chalcopyrite ZnGeAs2 (space group I-42d)
functional: DFT-HSE06
lattice constant a: 5.701 Å
lattice parameter c: 11.22 Å
calculated density: 5.245 g/cc
average nearest-neighbour interatomic distance: 2.449 Å
shortest Zn nearest-neighbour distance: 2.468 Å
d_max from Zn to its first coordination shell: 2.468 Å
expt.: a = 5.67 Å (chalcopyrite, X-ray diffraction), density 5.32 g/cm³ (chalcopyrite)

SnGe4 (space group R3m), 3 GPa
functional: DFT-r2SCAN
lattice constant a: 4.086 Å
lattice parameter c: 50.13 Å
calculated density: 5.624 g/cc
average nearest-neighbour interatomic distance: 2.471 Å
shortest Ge nearest-neighbour distance: 2.420 Å
d_max from Ge to its first coordination shell: 2.614 Å

FrK4Br5 (space group Immm)
functional: DFT-PBEsol
lattice constant a: 4.714 Å
cell parameter along the b axis: 6.819 Å
lattice parameter c: 23.84 Å
calculated density: 3.376 g/cc
average nearest-neighbour interatomic distance: 3.282 Å

Zr2GaO (space group Cm)
functional: DFT-r2SCAN
lattice constant a: 5.471 Å
cell parameter along the b axis: 3.160 Å
calculated density: 7.005 g/cc
average nearest-neighbour interatomic distance: 2.459 Å
Zr–neighbour distance averaged over the 3 closest atoms: 2.319 Å

SrRuP (space group P4/nmm)
functional: DFT-r2SCAN
lattice constant a: 4.019 Å
lattice parameter c: 9.083 Å
calculated density: 4.971 g/cc
average nearest-neighbour interatomic distance: 2.625 Å
Sr–neighbour distance averaged over the 8 closest atoms: 3.285 Å

ZrSe3 (space group P21/m), [010] axis strained uniaxially by +2%
functional: r2SCAN+D3(BJ)
lattice constant a: 5.410 Å
cell parameter along the b axis: 3.834 Å
lattice parameter c: 9.421 Å
calculated density: 5.625 g/cc
average nearest-neighbour interatomic distance: 2.544 Å
shortest Se nearest-neighbour distance: 2.343 Å
expt.: ZrSe3 (P21/m): a = 5.415, b = 3.753, c = 9.473 Å (295 K, powder X-ray diffraction, on the paper's own axes)

Cs2MoF5 (space group P4/mmm)
functional: DFT-HSE06
remark: not the ground state
lattice constant a: 6.756 Å
lattice parameter c: 4.167 Å
calculated density: 3.988 g/cc
average nearest-neighbour interatomic distance: 2.329 Å

HfZrIr2As2 (space group P-4m2)
functional: DFT-HSE06
lattice constant a: 4.307 Å
lattice parameter c: 6.090 Å
calculated density: 11.82 g/cc
average nearest-neighbour interatomic distance: 2.636 Å

InAl2N3 (space group Imm2), under biaxial strain of +2.4% in the (001) plane
functional: DFT-r2SCAN
lattice constant a: 3.288 Å
cell parameter along the b axis: 9.949 Å
lattice parameter c: 4.449 Å
calculated density: 4.810 g/cc
average nearest-neighbour interatomic distance: 1.941 Å
shortest Al nearest-neighbour distance: 1.898 Å

Nb2W3Mo4 (space group P-3m1)
functional: DFT-r2SCAN
lattice constant a: 4.492 Å
lattice parameter c: 8.329 Å
calculated density: 12.79 g/cc
average nearest-neighbour interatomic distance: 2.735 Å
shortest W nearest-neighbour distance: 2.733 Å
d_max from W to its first coordination shell: 3.185 Å

WO3 (space group Pm-3m)
functional: DFT-HSE06
lattice constant a: 3.782 Å
calculated density: 7.114 g/cc
average nearest-neighbour interatomic distance: 1.891 Å
shortest W nearest-neighbour distance: 1.891 Å
d_max from W to its first coordination shell: 1.891 Å
expt.: a = 3.772 Å (powder); WO3 (P21/c): density 7.16 g/cm³ (crystalline, approximate)

Pb6CdSe7 (space group I4/mmm), under biaxial strain of -1% in the (110) plane
functional: DFT-HSE06
lattice constant a: 4.325 Å
lattice parameter c: 42.16 Å
calculated density: 8.037 g/cc
average nearest-neighbour interatomic distance: 2.912 Å
shortest Cd nearest-neighbour distance: 2.747 Å
d_max from Cd to its first coordination shell: 3.077 Å

AlBiSe (space group P21/m), [010] axis strained uniaxially by -2.4%
functional: r2SCAN+D3(BJ)
lattice constant a: 6.308 Å
cell parameter along the b axis: 3.884 Å
lattice parameter c: 7.538 Å
calculated density: 5.898 g/cc
average nearest-neighbour interatomic distance: 2.544 Å
shortest Se nearest-neighbour distance: 2.456 Å

ScInS2 (space group P63/mmc), under biaxial strain of -1.5% in the (0001) plane
functional: DFT-HSE06
lattice constant a: 3.682 Å
lattice parameter c: 15.05 Å
calculated density: 4.210 g/cc
average nearest-neighbour interatomic distance: 2.716 Å
shortest S nearest-neighbour distance: 2.575 Å
d_max from S to its first coordination shell: 2.575 Å

Ti2VSn (space group Ama2)
functional: DFT-r2SCAN
lattice constant a: 5.129 Å
cell parameter along the b axis: 7.439 Å
lattice parameter c: 7.090 Å
calculated density: 6.516 g/cc
average nearest-neighbour interatomic distance: 2.624 Å

Y2Sc2AlN5 (space group R3m)
functional: DFT-r2SCAN
lattice constant a: 3.248 Å
lattice parameter c: 39.55 Å
calculated density: 5.029 g/cc
average nearest-neighbour interatomic distance: 2.273 Å

Sr2Au3Ge (space group R-3m), -1.5% biaxial strain in the (0001) plane
functional: DFT-r2SCAN
lattice constant a: 5.757 Å
lattice parameter c: 13.99 Å
calculated density: 10.41 g/cc
average nearest-neighbour interatomic distance: 3.023 Å
shortest Au nearest-neighbour distance: 2.863 Å
d_max from Au to its first coordination shell: 3.374 Å

YAg2Zn2 (space group I4/mmm), under biaxial strain of -2.4% in the (110) plane
functional: DFT-r2SCAN
lattice constant a: 4.097 Å
lattice parameter c: 11.14 Å
calculated density: 7.740 g/cc
average nearest-neighbour interatomic distance: 2.605 Å
shortest Ag nearest-neighbour distance: 2.596 Å
d_max from Ag to its first coordination shell: 2.963 Å

PtSnTe3S (space group P3m1), [11-20] axis strained uniaxially by +0.5%
functional: r2SCAN+D3(BJ)
lattice constant a: 4.000 Å
lattice parameter c: 11.32 Å
calculated density: 7.685 g/cc
average nearest-neighbour interatomic distance: 2.726 Å
shortest S nearest-neighbour distance: 2.701 Å
d_max from S to its first coordination shell: 2.707 Å

Ba3Mg2Zn (space group P4/mmm)
functional: DFT-r2SCAN
lattice constant a: 4.253 Å
lattice parameter c: 12.96 Å
calculated density: 3.724 g/cc
average nearest-neighbour interatomic distance: 3.665 Å

Pt4Si3Ge (space group Pm)
functional: DFT-r2SCAN
lattice constant a: 5.667 Å
cell parameter along the b axis: 3.625 Å
lattice parameter c: 6.008 Å
calculated density: 12.61 g/cc
average nearest-neighbour interatomic distance: 2.424 Å
conventional unit-cell parameter β: 90.19 degrees

MgZnO2 (space group P-4m2), under biaxial strain of +1% in the (001) plane
functional: DFT-r2SCAN
lattice constant a: 3.262 Å
lattice parameter c: 8.927 Å
calculated density: 4.253 g/cc
average nearest-neighbour interatomic distance: 1.972 Å
shortest O nearest-neighbour distance: 1.964 Å
d_max from O to its first coordination shell: 1.984 Å

Cd4ZnSe2Te3 (space group R3m)
functional: DFT-r2SCAN
lattice constant a: 4.451 Å
lattice parameter c: 54.66 Å
calculated density: 5.608 g/cc
average nearest-neighbour interatomic distance: 2.667 Å

TiNiGe (space group Pnma), under biaxial strain of -1.5% in the (001) plane
functional: DFT-r2SCAN
lattice constant a: 6.135 Å
cell parameter along the b axis: 3.669 Å
lattice parameter c: 7.175 Å
calculated density: 7.371 g/cc
average nearest-neighbour interatomic distance: 2.421 Å
shortest Ti nearest-neighbour distance: 2.576 Å
expt.: TiNiGe (Pnma): a = 6.244, b = 3.747, c = 7.147 Å (powder, experimental cell quoted from ICSD 53862, on the paper's own axes); unstrained TiNiGe (NiTiSi type, Pnma): density 7.11 g/cm³ (293 K, X-ray density, X-ray diffraction)